UCuSb2 (P4/nmm): theory against experiment

Lattice constant c
- calculated, GGA-PBEsol: 9.299 Å
- expt.: 9.64 Å